First-principles data

MoFe2Pt3 [#123], biaxially strained by -2.4% in the (001) plane by MACE-MPA-0 (machine-learned potential) → E_strain 22.66 meV/atom, average of the two in-plane principal stresses (tension taken as positive) -10.97 GPa
C3H3FN2O3 [#11] by rVV10 (remark: doubtful) → orientationally averaged effective hole mass (harmonic average) 5.447 mₑ
BSe [#225] by LAK → near-Fermi-level density of states (DOS, window half-width ≈ 0.2 eV) 0.243 states/eV per atom, average vF 15.59 10⁵ m/s
defect chalcopyrite MnGa2Se4, uniaxial strain ε = +0.5% along [001] by r²SCAN → V/N 25 Å^3/atom [experimental value: unstrained MnGa2Se4 (I-4): volume = 24.76 Å³/atom (diffraction)]
RhMn3Ag2 [#6] by optB88-vdW → near-Fermi-level density of states (DOS, window half-width ≈ 0.2 eV) 0.689 states/eV per atom, electron spin polarization in an energy window around EF -11.91 %, highest spin magnetic moment among all atomic sites 3.787 μB
MgPb4SSe4 [#87] by PET-OMAD-S (machine-learned potential) → C44 12.61 GPa, Poisson's ratio (Voigt–Reuss–Hill average) 0.289, longitudinal wave velocity of the polycrystalline aggregate 3.296 km/s, transverse acoustic velocity vT in polycrystalline form 1.796 km/s, elastic-constant Debye temperature TD 200.3 K
B5AlN4P2 [R3], -0.5% biaxial strain in the (0001) plane by HSE → calculated lowest direct band-gap energy E_dir 3.583 eV, orientationally averaged effective hole mass (harmonic average) 0.765 mₑ, E_strain 1.034 meV/atom, average of the two in-plane principal stresses (tension taken as positive) -3.533 GPa
TaNi5 [#216] by HSE → V/N 12 Å^3/atom
Cd5OTe4 [I-4m2] by GGA-PBEsol → C13 40.79 GPa, C33 52.31 GPa, C44 10.68 GPa, Poisson's ratio (Voigt–Reuss–Hill average) 0.389, longitudinal wave velocity of the polycrystalline aggregate 3.224 km/s, transverse acoustic velocity vT in polycrystalline form 1.374 km/s
Mg3Y2Co2 [#12] by vdW-DF2 → calculated band gap Eg 0.0 eV
ordered Cd0.5Zn0.5Te [#33], uniaxial strain ε = -2.4% along [001] by r²SCAN → lattice parameter a 7.768 Å, unit-cell parameter b 9.014 Å, c-axis lattice parameter 7.168 Å, crystallographic density Dx 5.731 g/cm^3, average nearest-neighbor distance 2.680 Å, distance from cadmium to the closest atom in its first coordination shell 2.819 Å
BeO [#225] by rMGGAC → orientationally averaged effective hole mass (harmonic average) 0.974 mₑ
Bi2VAsO8 [I-4] by r²SCAN → V/N 13 Å^3/atom
Ba6NiCu [#163] by vdW-DF2 → V/N 49 Å^3/atom
V8CrMo3 [#12] by GGA-PBEsol → calculated band gap Eg 0.0 eV
LiFeSe2 [#122] by r²SCAN (remark: not the ground state; doubtful: it relaxed to a cell whose proportions differ from the given one's by over 8%) → near-Fermi-level density of states (DOS, window half-width ≈ 0.2 eV) 0.312 states/eV per atom, electron spin polarization in an energy window around EF -36.90 %, highest spin magnetic moment among all atomic sites 3.805 μB
CoNiAl12 [#2] by r²SCAN (remark: doubtful) → longest Al bond length in the first coordination shell 2.983 Å
PbCrF4 [C2/m] by optPBE-vdW → V/N 16 Å^3/atom
ordered Mg0.5Hg0.5Se [#115] by TM → V/N 28 Å^3/atom
Mg2GdPd [#139] by MACE-MPA-0 (machine-learned potential) (remark: doubtful) → bulk modulus B0 64 GPa
ScRu2 [#227] by HSE → bulk modulus B0 211 GPa
fcc Ir [Fm-3m] by PET-OMat-S (machine-learned potential) → Voigt–Reuss–Hill shear modulus 214.3 GPa, Hill-averaged Young's modulus 529.8 GPa, C11 558.3 GPa, C12 222.5 GPa, C44 252.3 GPa, Poisson's ratio (Voigt–Reuss–Hill average) 0.236 [experimental value: shear modulus = 208.88 GPa (A1 (fcc)), Young's modulus = 527 GPa (dynamic), C11 = 600 GPa (single crystal, 294 K), C12 = 242 GPa (fcc, 298 K), C44 = 270 GPa (0 K), Poisson's ratio = 0.26 (fcc, 298 K, annealed)]
BiVCl6 [#148], uniaxial strain ε = +1% along [0001] by BEEF-vdW → highest spin magnetic moment among all atomic sites 1.860 μB, E_strain 0.270 meV/atom, longitudinal stress in uniaxial tension (+) or compression (−) 0.372 GPa
Cs4Au2BiP [#38] by DD-RSH-CAM → calculated band gap Eg 1.7 eV